Simulation summary

wurtzite AlAs in P63mc by DFT-PBE -> average volume per atom 23.5 Å³ per atom [measured: AlAs (F-43m): volume 22.67 Å³/atom (diffraction)]
CdI2-type tin(IV) selenide, -2.25% uniaxial strain along [1-100] by PET-OMat-S+D3(BJ) (machine-learned potential) (remark: without LO-TO splitting) -> ω_max(Γ) 249 cm⁻¹
KSrVO3 in Cmce, no. 64 by PBE+U -> largest single-site spin moment (m_max) 1.810 μ_B
TaSiC2 in P3m1 by PET-OMat-S (machine-learned potential) -> elastic stiffness constant C44 46.19 GPa, ν_H 0.311, polycrystalline P-wave velocity 6.216 km s⁻¹, polycrystalline shear wave velocity 3.258 km s⁻¹, θ_D^el 469.0 K
ordered MnS0.8Se0.2 in Cm, no. 8 by DFT-PBEsol -> ΔH_f -0.32 eV/atom
manganese diboride (MnB2) in P6/mmm, no. 191 by DFT-PBEsol -> electronic density of states near the Fermi level (within about 0.4 eV) 0.260 states/eV per atom, largest single-site spin moment (m_max) 2.110 μ_B [measured: ordered moment 2.6 μB (powder, for Mn, neutron diffraction)]
body-centered cubic elemental silver by DFT-PBE (remark: doubtful) -> electronic density of states near the Fermi level (within about 0.2 eV) 0.291 states/eV per atom
CoNiSi4 in C2/m, no. 12, -1.2% uniaxial strain along [100] by DFT-PBEsol -> electronic density of states near the Fermi level (within about 0.4 eV) 0.181 states/eV per atom, elastic strain energy 1.482 meV per atom, uniaxial stress (tension positive) -3.117 GPa
CoPtNi2Si4 in Pm, no. 6, +2% biaxial strain in the (001) plane by DFT-PBEsol -> electronic density of states near the Fermi level (within about 0.2 eV) 0.284 states/eV per atom, elastic strain energy 9.697 meV per atom, average in-plane stress (tensile positive) 6.056 GPa
ordered W0.5Mo0.5N in Pmm2, no. 25, -1% biaxial strain in the (010) plane by PBE+SOC -> electronic density of states near the Fermi level (within about 0.2 eV) 0.500 states/eV per atom, Fermi velocity averaged over the Fermi surface 5.587 10⁵ m/s
MnTi2O4 in Fd-3m, +3% uniaxial strain along [001] by DFT-PBEsol -> magnetic moment 0.53 μ_B/atom
RuAg in P4/mmm, no. 123 by DFT-PBE (remark: without LO-TO splitting) -> ω_max(Γ) 197 cm⁻¹
RuNi2Ge in Fm-3m, no. 225 by DFT-PBE -> electronic density of states near the Fermi level (within about 0.2 eV) 1.327 states/eV per atom, Fermi velocity averaged over the Fermi surface 1.690 10⁵ m/s
Sc2TaNbRu4Si4 in Pm, no. 6, +2.25% shear strain between [001] and [100] by DFT-PBE -> electronic density of states near the Fermi level (within about 0.4 eV) 0.571 states/eV per atom, elastic strain energy 2.025 meV per atom, σ_shear 1.856 GPa
ScInYN3 in C2/m, no. 12 by PET-OMat-S (machine-learned potential) -> G_H 100.4 GPa, VRH Young's modulus 248.9 GPa
TiNbMo2 in Imm2, no. 44, +2.4% biaxial strain in the (001) plane, other dimensions held by DFT-PBEsol -> nearest-neighbor distance averaged over all atoms 2.727 Å, distance from titanium to the closest atom in its first coordination shell 2.784 Å, largest Ti–ligand distance in the first coordination shell 3.232 Å
Ca3PSb in Pmm2, no. 25, -0.75% biaxial strain in the (010) plane by DFT-PBEsol (remark: without LO-TO splitting) -> ω_max(Γ) 273 cm⁻¹
NaLiNb2O6 in R3, no. 146 by PET-OMat-S (machine-learned potential) -> average volume per atom 12.0 Å³ per atom
ordered Zr0.5Ti0.5O2 in I-4m2, no. 119, +2% biaxial strain in the (001) plane by DFT-PBEsol -> average volume per atom 13.0 Å³ per atom
ZrTi2Si2Ge in Cmmm, no. 65, at 5 GPa by DFT-PBEsol -> electronic density of states near the Fermi level (within about 0.2 eV) 0.521 states/eV per atom
Co2Ni2Cu in R-3m, no. 166, +1.5% biaxial strain in the (0001) plane by DFT-PBEsol -> a 2.489 Å, c-axis lattice parameter 30.17 Å, ρ_calc 9.191 g/cm3, nearest-neighbor distance averaged over all atoms 2.439 Å, distance from nickel to the closest atom in its first coordination shell 2.426 Å, largest Ni–ligand distance in the first coordination shell 2.489 Å
Pb4SnSe4Te in R3m, no. 160 by r2SCAN+rVV10 -> calculated E_g^dir 0.489 eV [measured: Pb4SnSe4Te (alloy, Fm-3m): band gap 0.14 eV (300 K, handbook value)]
NbSSe, sheet, +1.5% biaxial strain in its plane by DFT (LDA) -> electronic density of states near the Fermi level (within about 0.2 eV) 0.918 states/eV per atom, elastic strain energy 6.215 meV per atom, avg. in-plane σ_2D (tension > 0) 1.964 N/m
Ba2ZrSnS6 in P4/mmm, no. 123 by DFT-PBEsol -> average volume per atom 24.9 Å³ per atom
Ga3AlAs4 in Pm, +1% biaxial strain in the (001) plane by HSE06@PBE -> calculated VBM–CBM gap 1.36 eV [measured: Ga0.75Al0.25As (alloy, F-43m): band gap 1.81 eV (film, 300 K, direct, reflectivity)]
ZrTaNbN3 in Imm2, no. 44, +2.4% biaxial strain in the (001) plane by DFT-r2SCAN -> a 3.221 Å, lattice parameter b 4.548 Å, c-axis lattice parameter 9.355 Å, ρ_calc 9.864 g/cm3, nearest-neighbor distance averaged over all atoms 2.217 Å, distance from nitrogen to the closest atom in its first coordination shell 2.173 Å
In2AlN3 in P3m1, no. 156 by DFT-PBEsol -> G_H 64.12 GPa, VRH Young's modulus 168.6 GPa, elastic stiffness constant C11 250.2 GPa, elastic stiffness constant C12 101.6 GPa, elastic stiffness constant C13 88.29 GPa
o-hafnia in Pca21, no. 29, +1% uniaxial strain along [100] by DFT (LDA) -> average volume per atom 10.8 Å³ per atom [measured: unstrained HfO2 (P21/c): volume 11.53 Å³/atom (diffraction)]
TaCoAl in Cmmm, at 4.5 GPa by MACE-MPA-0 (machine-learned potential) (remark: doubtful: it relaxed to a cell whose proportions differ from the given one's by over 8%) -> average volume per atom 13.9 Å³ per atom
ordered In0.25Ga0.75Sb in P3m1, no. 156 by MACE-MPA-0 (machine-learned potential) (remark: without LO-TO splitting) -> ω_max(Γ) 199 cm⁻¹
Mg2ZrSnO6 in Fm-3m, no. 225 by DFT-PBEsol (remark: without LO-TO splitting) -> ω_max(Γ) 902 cm⁻¹
NbReMo2Se8 in Imm2, no. 44 by optB88-vdW -> bulk modulus B 47 GPa